Q: What does SevenNet-l3i5 (machine-learned potential) give for a neutral vacant Co site (site 1 of 4) in Co8MoNb2Ta [Cm, No. 8] (36-atom cell, chemical potentials of the pure elements)?
A: The formation energy is 1.34 eV.

Q: What does HSE06 give for Se substituting for Sn in SnZnCu2S4 [I-4, No. 82] (1 in every 5 substituted)?
A: The lattice constant a is 5.455 Å, the lattice constant c is 10.86 Å, the mean distance from the doped site to its 4 nearest neighbours is 2.439 Å and the change in volume per atom is -0.157 %.

Task: estimate the r2SCAN result for the (110) surface of Hf2FeCu [Fm-3m] (6.7 Å film).
Answer: net magnetic moment 0.07 μB/atom

Q: What does LDA give for GeSi9C2 [Pmm2, No. 25]?
A: The density of states within about 0.4 eV of the Fermi level is 0.063 states/eV per atom.

Q: What does HSE06 give for the (110) surface of Mg2SeTe [I-42d] (8.8 Å film)?
A: The calculated band gap is 3.39 eV.

Q: What does r2SCAN give for AlRh2Mg [P4/mmm, No. 123]?
A: The lattice constant a is 3.011 Å, the lattice constant c is 6.132 Å, the density is 7.678 g/cm³, the mean distance to the nearest neighbour is 2.597 Å and the shortest distance between two atoms is 2.569 Å.

Task: estimate the LDA result for neutral Cu on the Te site (next to 3 Ag, 2 Sn and 1 Te) in SnCuAgTe3 [P2_1/m, No. 11] (24-atom cell, chemical potentials of the pure elements) (remark: doubtful: it includes the strain energy of another functional's geometry).
Answer: formation energy 1.65 eV

Q: What does PBEsol give for Hf2ZrC3 [P-3m1]?
A: The density of states within about 0.4 eV of the Fermi level is 0.151 states/eV per atom.

Task: estimate the HSE06 result for Cu substituting for Zn in Zn2Mg3 [C2/m, No. 12] (1 in every 12 substituted).
Answer: substitution energy -0.12 eV

Task: estimate the HSE06 result for the (311) surface of Mg2Si [Fm-3m] (17.2 Å film).
Answer: electron affinity 3.59 eV

Task: estimate the PBEsol result for AgLiCs2Br4 [P4mm, No. 99].
Answer: calculated band gap 1.91 eV

Task: estimate the HSE06 result for In substituting for Hg (2-fold site) in Hg2OCl [P-1, No. 2] (1 in every 16 substituted) (remark: doubtful: it includes the strain energy of another functional's geometry).
Answer: substitution energy -0.58 eV

Task: estimate the PBEsol+DMFT result for the (10-10) surface plane of Pb2Ti6O [P-3m1, No. 164] (5.1 Å thick film).
Answer: largest lasting moment of a d shell in the paramagnet 0.468 μB, largest instantaneous moment of a d shell 1.710 μB and mass enhancement of the quasiparticles 1.488

Q: What does r2SCAN give for TaAgF6 [P4_2/mcm, No. 132]?
A: The lattice constant a is 5.005 Å and the lattice constant c is 9.334 Å.
Experimentally, it has a = 4.995 Å (single crystal, single-crystal X-ray diffraction).

Task: estimate the r2SCAN result for the (100) surface plane of tetragonal AuCsBr3 perovskite (7.6 Å thick film).
Answer: calculated band gap 1.63 eV
Measurements on bulk AuCsBr3 (I4/mmm) find a band gap of 1.6 eV.

Q: What does r2SCAN give for Bi substituting for As in Sc2AsSb [P4/mmm, No. 123] (1 in every 8 substituted)?
A: The substitution energy is 1.21 eV.